Benchmark for RbBiF6 (R-3)

Volume: measured: 16.93 Å³/atom (diffraction) | calculated: DFT-LDA 15.02 Å³/atom; r2SCAN+SOC 16.72 Å³/atom; DFT (PBEsol) 17.46 Å³/atom; SevenNet-l3i5 (machine-learned potential) 18.76 Å³/atom; r2SCAN+rVV10 15.89 Å³/atom; r2SCAN meta-GGA 16.73 Å³/atom; PBE0 18.39 Å³/atom; HSE06 hybrid DFT 18.38 Å³/atom; DFT (PBE) 19.2 Å³/atom
Lattice constant a: measured: 7.712 Å (powder X-ray diffraction); 7.71 Å (powder) | calculated: r2SCAN meta-GGA 7.711 Å; HSE06 hybrid DFT 7.922 Å
Lattice constant c: measured: 7.89 Å (powder); 7.889 Å (powder X-ray diffraction) | calculated: r2SCAN meta-GGA 7.797 Å; HSE06 hybrid DFT 8.103 Å